C6H5O3N (P21/m): calculated and measured properties

### Volume
| source | value | notes |
|---|---|---|
| r2SCAN+D3(BJ)-ATM | 9.673 Å³/atom | calculated |
| HSE06+D3 | 9.87 Å³/atom | calculated |
| r2SCAN+D3(BJ) | 9.576 Å³/atom | calculated |
| r2SCAN+rVV10 | 9.44 Å³/atom | calculated |
| rVV10 | 9.617 Å³/atom | calculated |
| PET-OMAD-S+D3(BJ) (machine-learned potential) | 9.626 Å³/atom | calculated |
| experiment | 9.91 Å³/atom | 125 K, diffraction |